- ordered Ga₀.₂₅Al₀.₇₅N [Cm, monoclinic], -1% (001) biaxial strain: PBE+D3 volume 10.6 Å³/atom
- Li2TaNbO6 [C2/c]: MACE-MPA-0 (machine-learned potential) volume 12.6 Å³/atom
- TaNbC2 [R-3m]: DFT-PBE volume 11.2 Å³/atom
- ordered HgS₀.₅Se₀.₅ [P4̄m2, tetragonal], +0.5% (001) biaxial strain: Stillinger-Weber (force field) volume 26.7 Å³/atom
- ZnHgSeTe [R3m, rhombohedral]: r2SCAN+rVV10 volume 28.6 Å³/atom
- CrMnO4 [Cmmm], +0.8% uniaxial strain along [001]: MACE-MPA-0 (machine-learned potential) volume 9.9 Å³/atom [experimental value: unstrained CrMnO4 (Cmcm): volume 12.84 Å³/atom (298 K, diffraction)]
- TaBiSr₂O₆ [Pmm2, orthorhombic], under 2 GPa pressure: PET-OMAD-S+D3(BJ) (machine-learned potential) volume 15.6 Å³/atom
- Gd₃LaO₆ [Pm, monoclinic]: DFT-PBE volume 15.0 Å³/atom
- YReOs2Si2 [Cmmm], at 4.5 GPa: optB86b-vdW volume 16.1 Å³/atom
- ordered Zr₀.₅Ti₀.₅N [R3̄m, rhombohedral]: DFT-PBEsol volume 10.6 Å³/atom
- AlPt₃ [Pm3̄m, cubic], +1.5% axial strain in the [110] direction: PET-OMat-S (machine-learned potential) volume 15.1 Å³/atom
- Bi-IV [Cmce]: DFT-PBE volume 32.5 Å³/atom [experimental value: Bi (R-3m): volume 35.38 Å³/atom (diffraction)]
- AlGaCO [R3m], at 20 GPa: DFT-PBE volume 10.9 Å³/atom
- ZrCu2Ag [Fm-3m]: DFT-PBE volume 15.9 Å³/atom
- ordered InP₀.₅Sb₀.₅ [P3m1, trigonal], -0.5% (112̄0) biaxial strain: MACE-MPA-0 (machine-learned potential) volume 31.0 Å³/atom
- Ga8Se5S3 [P3m1], -1% biaxial strain in the (0001) plane: r2SCAN+D3(BJ) volume 23.1 Å³/atom
- CsMnI3 [P63/mmc], -2.4% biaxial strain in the (0001) plane: DFT-r2SCAN volume 39.6 Å³/atom [experimental value: unstrained CsMnI3 (P63/mmc): volume 40.42 Å³/atom (diffraction)]
- PtS₂ [P3̄m1, trigonal], -1% (0001) biaxial strain: rVV10 volume 19.1 Å³/atom [experimental value: unstrained PtS2 (P-3m1): volume 18.26 Å³/atom (diffraction)]
- Ir₃Nb [Pm3̄m, cubic]: PET-OMat-S (machine-learned potential) volume 15.2 Å³/atom [experimental value: volume 14.75 Å³/atom (diffraction)]
- ordered Hf₀.₅Zr₀.₅N [P6̄m2, hexagonal], +1.2% axial strain in the [0001] direction: vdW-DF-C09 volume 11.8 Å³/atom
- GaLiCl₄ [C2/m, monoclinic]: MACE-MPA-0+D3(BJ) (machine-learned potential) volume 21.2 Å³/atom
- rutile GeO2 [P42/mnm]: DFT-PBEsol volume 9.4 Å³/atom [experimental value: volume 9.26 Å³/atom (diffraction)]
- Ga₃Au₃Hf₂ [Amm2, orthorhombic], -2.4% axial strain in the [001] direction: DFT-PBEsol volume 17.1 Å³/atom
- HfSnPtSe6 [P3m1], +1% uniaxial strain along [1-100]: PBE+D3(BJ) volume 23.4 Å³/atom
- Al₆NP₃Sb₂ [P3m1, trigonal], under 3 GPa pressure: PET-OMAD-S (machine-learned potential) volume 20.3 Å³/atom
- GaBSb₂ [P6̄m2, hexagonal]: DFT (LDA) volume 21.1 Å³/atom
- rock-salt LaAs [Fm-3m], +1% uniaxial strain along [110]: MACE-MPA-0 (machine-learned potential) volume 30.0 Å³/atom [experimental value: unstrained LaAs (Fm-3m): volume 28.72 Å³/atom (diffraction)]
- delafossite CuInO2 [R-3m], -1.6% biaxial strain in the (11-20) plane: SevenNet-l3i5 (machine-learned potential) volume 14.0 Å³/atom [experimental value: unstrained CuInO2 (R-3m): volume 13.60 Å³/atom (diffraction)]
- InGaPAs [R3m], -0.5% biaxial strain in the (0001) plane: PET-OMat-S (machine-learned potential) volume 25.0 Å³/atom
- Al₂GaN₃ [P3̄m1, trigonal]: DFT-PBE volume 8.9 Å³/atom
- face-centered cubic Pt: DFT-PBEsol volume 15.1 Å³/atom [experimental value: volume 15.08 Å³/atom (diffraction)]
- ordered Si₀.₅Sn₀.₅ [I4̄m2, tetragonal]: DFT-PBE volume 22.0 Å³/atom